DFT results

Compound & Space group & System & experiment & Functional & Remark & Result \\
\hline
orthorhombic ordered In$_{0.6}$Al$_{0.4}$N & Pna2$_1$, orthorhombic & - & In0.6Al0.4N (alloy, P63mc): optical gap 2.3 eV (film, 298 K, apparent gap, high residual carrier concentration, optical transmittance) & r2SCAN meta-GGA & - & computed band gap E$_g$ 1.61 eV \\
tetragonal ordered MnHg$_{0.5}$Cd$_{0.5}$ & P4/mmm, tetragonal & double counting: following, bands: r2scan, kelvin: 600 & - & r²SCAN+DMFT at 600 K & - & relative DMFT spectral weight of the magnetic ions at the poorer gap edge (taken as 0 for no gap or a gap set by a wide band) 0.00 % \\
BaHfSnTe5 & P-1, No. 2 & - & - & r2SCAN meta-GGA & - & magnetization M 0.00 Bohr magnetons per atom \\
rhombohedral Cu$_2$NiIn & R3m, rhombohedral & - & - & r2SCAN meta-GGA & - & ρ 9.23 g/cm3; formation energy ΔE$_{cp}$ relative to the most competing phases 104 meV atom⁻¹; cohesion energy 3.72 eV/atom; electronic density of states at the Fermi level N(E$_F$) 0.47 per eV per atom \\
orthorhombic HfAsTe & Immm, orthorhombic & - & - & r²SCAN+rVV10 & - & ρ 9.50 g/cm3; formation energy ΔE$_{cp}$ relative to the most competing phases 1 meV atom⁻¹; cohesion energy 5.01 eV/atom; electronic density of states at the Fermi level N(E$_F$) 0.11 per eV per atom \\
tetragonal Ta$_4$Cr$_5$B$_8$ & I4/m, tetragonal & no spin & - & r2SCAN meta-GGA & - & ρ 10.51 g/cm3; cohesion energy 6.30 eV/atom; electronic density of states at the Fermi level N(E$_F$) 0.399 per eV per atom \\
monoclinic TlBiO$_4$ & P2/c, monoclinic & - & - & r2SCAN meta-GGA & - & ρ 9.50 g/cm3; formation energy ΔE$_{cp}$ relative to the most competing phases 47 meV atom⁻¹; cohesion energy 3.45 eV/atom; electronic density of states at the Fermi level N(E$_F$) 0.04 per eV per atom \\
cubic ScPdBe$_2$(311) slab & Fm$\bar{3}$m, cubic & - & - & r2SCAN meta-GGA & - & γ$_{surf}$ 1.93 J/m^2 \\
monoclinic wolframite scandium niobate & - & - & optical gap 4.8 eV (from a fit with excitons, not a Tauc plot, at room temperature, by diffuse reflectance, on a powder) & HSE06 hybrid DFT & - & computed band gap E$_g$ 5.13 eV \\
orthorhombic WMn$_2$B$_2$C(111) slab & Cmmm, orthorhombic & - & - & r2SCAN meta-GGA & - & workfunction 4.57 eV \\
trigonal gallium(I) oxide (Ga$_2$O) & P$\bar{3}$m1, trigonal & - & Ga2O (phase not stated): formation enthalpy -85 kcal/mol (298 K) & r2SCAN meta-GGA & - & formation energy per atom -0.64 eV/atom \\
orthorhombic TiCrB$_2$ & Pmc2$_1$, orthorhombic & - & - & r2SCAN meta-GGA & - & magnetization M 0.00 Bohr magnetons per atom \\
monoclinic iron sesquioxide (Fe$_2$O$_3$) & C2/m, monoclinic & - & Fe2O3 (α, R-3c): density 5.24 g/cm³ (mineral) & r²SCAN+U & - & ρ 4.70 g/cm3; formation energy ΔE$_{cp}$ relative to the most competing phases 103 meV atom⁻¹ \\
tetragonal Th$_3$IrH$_4$O$_4$(001) slab & P4/mbm, tetragonal & - & - & r²SCAN+rVV10 & perhaps lowered by a distortion & γ$_{surf}$ 1.09 J/m^2 \\
monoclinic AuInGa$_2$O$_6$ & Cm, monoclinic & - & - & r2SCAN meta-GGA & - & ρ 7.32 g/cm3; formation energy ΔE$_{cp}$ relative to the most competing phases 172 meV atom⁻¹; cohesion energy 4.24 eV/atom \\
ThGaSi & P-4m2 & - & - & r2SCAN meta-GGA & - & magnetization M 0.00 Bohr magnetons per atom \\
ZrFe5Ge & Pmn21 & - & - & r2SCAN meta-GGA & - & formation energy per atom -0.08 eV/atom \\
monoclinic Bi$_2$MnSnS$_6$ & P2$_1$/c, monoclinic & - & - & r²SCAN+rVV10 & - & volume 22.9 Å³/atom \\
rhombohedral NaRuO$_3$ & R$\bar{3}$, rhombohedral & - & - & r2SCAN meta-GGA & - & ρ 4.66 g/cm3; formation energy ΔE$_{cp}$ relative to the most competing phases -23 meV atom⁻¹; cohesion energy 4.59 eV/atom \\
tetragonal La$_2$ScNiPt$_2$C$_4$ & P4/mmm, tetragonal & - & - & r2SCAN meta-GGA & the magnetic order is undecided & maximum local moment m$_{max}$ 0.33 μB; magnetization 0.04 T; modulus of the electron spin polarization P(E$_F$) 18 %; FM stabilisation energy against the most favourable competing order 2 meV per magnetic atom \\
orthorhombic Cr$_4$CoAlB$_4$ & Pmm2, orthorhombic & - & - & r2SCAN meta-GGA & the magnetic order is undecided & maximum local moment m$_{max}$ 1.38 μB; magnetization 0.28 T; modulus of the electron spin polarization P(E$_F$) 12 %; FM stabilisation energy against the most favourable competing order 3 meV per magnetic atom \\
orthorhombic CuZnGaS$_3$ & C222$_1$, orthorhombic & temperature: 300, carriers: electrons, doping: 19 & - & r2SCAN meta-GGA & - & AMSET input longitudinal modulus 134 GPa \\
orthorhombic Ti$_3$AuSb$_5$ & Pmmn, orthorhombic & - & - & r²SCAN+rVV10 & the magnetic order is undecided & magnetization M 0.07 Bohr magnetons per atom \\
rhombohedral Be$_{11}$CN$_6$ & R3, rhombohedral & - & - & diffusion Monte Carlo on cohesion (with LDA's fixed nodes) & - & E$_{coh}$ (DMC) 5.09 eV/atom \\